Calculations on platinum indium arsenide (Pt8In2As) (P4/mmm, no. 123) with PW91 yield a density of states within about 0.4 eV of the Fermi level of 0.406 states/eV per atom.

With LDA, we obtain for PbGeCSi (P3m1, no. 156) a density of states within about 0.4 eV of the Fermi level of 0.207 states/eV per atom.

Calculations on lithium silver germanide (Li2AgGe) (R-3m, no. 166) with LDA yield a density of states within about 0.4 eV of the Fermi level of 0.192 states/eV per atom.

With PBE, we obtain for Ti2CrMoAl12 intermetallic (P4/mmm, no. 123) a density of states within about 0.4 eV of the Fermi level of 0.408 states/eV per atom, a spin polarisation near the Fermi level of 2.36 % and a largest spin moment on one atom of 1.871 μB.

Calculations on Nb6CN2 (P-31m, no. 162) (P-31m order with 33% unlike pairs) with WC yield a density of states within about 0.4 eV of the Fermi level of 0.378 states/eV per atom.

Calculations on titanium nickel silicide (Ti3NiSi8) (Cmmm, no. 65) with PBEsol yield a density of states within about 0.4 eV of the Fermi level of 0.469 states/eV per atom.

With PBE, we obtain for ZrTaNb4N6 (P3m1) (+1.5% biaxial strain in the (0001) plane) a density of states within about 0.4 eV of the Fermi level of 0.266 states/eV per atom.

With PBEsol, we obtain for titanium niobium aluminum carbide (Ti3Nb3Al2C4) (P3m1, no. 156) a density of states within about 0.4 eV of the Fermi level of 0.353 states/eV per atom.

Measurements on Sr2Cu3O4Cl2 (I4/mmm) find an ordered moment of 0.4 μB (single crystal, for Cu, 10 K, neutron diffraction). With LDA, we obtain for Sr2Cu3O4Cl2 (I4/mmm) a density of states within about 0.4 eV of the Fermi level of 0.277 states/eV per atom, a spin polarisation near the Fermi level of 5.73 % and a largest spin moment on one atom of 0.301 μB.

Calculations on gold copper oxide (AuCu3O8) (Amm2, no. 38) (at 4 GPa) with LDA yield a density of states within about 0.4 eV of the Fermi level of 0.657 states/eV per atom.

Calculations on tantalum titanium sulfide (TaTi3S8) (P-3m1, no. 164) with GFN1-xTB (tight binding) (remark: doubtful: it relaxed to a cell whose proportions differ from the given one's by over 8%) yield a density of states within about 0.4 eV of the Fermi level of 0.643 states/eV per atom, a shear modulus (Hill average) of 19.76 GPa, a Young's modulus (Hill average) of 52.46 GPa, an elastic constant C11 of 115.9 GPa, an elastic constant C12 of 28.77 GPa and an elastic constant C13 of 22.50 GPa.

With r2SCAN+D3(BJ), we obtain for ordered Hf0.6Zr0.4STe (P3m1, no. 156) (+1% biaxial strain in the (0001) plane) (remark: doubtful) a density of states within about 0.4 eV of the Fermi level of 0.147 states/eV per atom.

With LDA, we obtain for hafnium tin oxide (HfSnO2) (P321, no. 150) a density of states within about 0.4 eV of the Fermi level of 0.419 states/eV per atom.

With r2SCAN, we obtain for potassium carbide (KC8) (Fddd, no. 70) (remark: doubtful) a density of states within about 0.4 eV of the Fermi level of 0.181 states/eV per atom.

With WC, we obtain for HgSe2 (Pa-3) a density of states within about 0.4 eV of the Fermi level of 0.174 states/eV per atom.

Calculations on Ti6AlSiC4 (P-6m2, no. 187) (+1% biaxial strain in the (0001) plane) with PBEsol yield a density of states within about 0.4 eV of the Fermi level of 0.303 states/eV per atom, an energy relative to the unstrained cell of 2.896 meV/atom and a mean in-plane stress, positive in tension of 4.033 GPa.

With PBE, we obtain for HfTi3Se5O3 (Pmm2, no. 25) a density of states within about 0.4 eV of the Fermi level of 0.271 states/eV per atom.

With RPBE, we obtain for YScV2Si4S4 (I4mm, no. 107) (+1.6% biaxial strain in the (001) plane) a density of states within about 0.4 eV of the Fermi level of 0.467 states/eV per atom.

With PBE, we obtain for Ta5Ge3 (P63/mcm) (on the lattice of Ta5Si3) (remark: doubtful) a density of states within about 0.4 eV of the Fermi level of 0.608 states/eV per atom.

Calculations on Sr3Ru2O5Br2 (I4/mmm, no. 139) (-3% biaxial strain in the (001) plane) with PBE yield a density of states within about 0.4 eV of the Fermi level of 0.568 states/eV per atom.

With PBEsol, we obtain for Sr4Bi3 intermetallic (I-43d, no. 220) (+2.4% uniaxial strain along [111]) (remark: doubtful) a density of states within about 0.4 eV of the Fermi level of 0.545 states/eV per atom.

With r2SCAN, we obtain for zirconium niobium nitride (ZrNb2N3) (P4/mmm, no. 123) a density of states within about 0.4 eV of the Fermi level of 0.445 states/eV per atom.

Calculations on skutterudite PrOs4P12 with PBEsol yield a density of states within about 0.4 eV of the Fermi level of 0.606 states/eV per atom, a spin polarisation near the Fermi level of 58.54 % and a largest spin moment on one atom of 1.748 μB.

Calculations on In2Hf2O5Se2 (I4/mmm) (at 4 GPa) with r2SCAN yield a density of states within about 0.4 eV of the Fermi level of 0.226 states/eV per atom.